Formula; Symmetry; System; Method; Result; observed
Cs3VO4; I-43m; -; r2SCAN; "calculated density 4.41 g/cm3; E_coh 4.52 eV/atom"; -
Cu3I2Cl; Cc; -; HSE06+D3; mean atomic volume 23.9 Å3/atom; -
AcPt2Si; Cmcm; -; r2SCAN; formation energy from the elements -1.20 eV/atom; -
KCuF4; Cmcm; -; r2SCAN; "maximum on-site magnetic moment 1.09 μ_B; μ0M 0.00 T; energy change from FM to the most stable non-FM ordering -304 meV per magnetic atom"; -
BiTaO4; Cmc2_1; -; HSE06; net magnetic moment μ 0.00 Bohr magnetons per atom; -
K2Ti2Bi2O; I4/mmm; double counting: fixed, kelvin: 600; PBEsol+DMFT at 600 K with a fixed double counting, paramagnetic; "calculated paramagnetic-phase band gap from dynamical mean-field theory 0.0 eV; DMFT mass renormalization 1.6; DMFT Sommerfeld coefficient per mole of formula units 17.7 mJ/(mol K²); largest dynamically screened local magnetic moment along a single axis in the paramagnetic phase (DMFT) 0.4 μ_B; max. local √⟨m_z²⟩ (DMFT) 1.58 μ_B"; -
Ba2TiOF6; Cc; -; HSE06; mean atomic volume 15.6 Å3/atom; volume 15.49 Å³/atom (diffraction)
MgBe2F6; I-42m; -; r2SCAN; formation energy from the elements -3.53 eV/atom; -
Eu(HF2)F; P4/nmm; -; r2SCAN; formation energy from the elements -3.13 eV/atom; -
BaTa2O6; P-31m; -; HSE06; calculated E_gap 5.97 eV; BaTa2O6 (orthorhombic): band gap 4.1 eV
CsK2FeO4; Fmm2; -; r²SCAN+U; calculated density 3.56 g/cm3; -
Na2PdSb2; Cmcm; -; LDA; "calculated density 5.44 g/cm3; DOS(EF) 0.22 per eV per atom"; -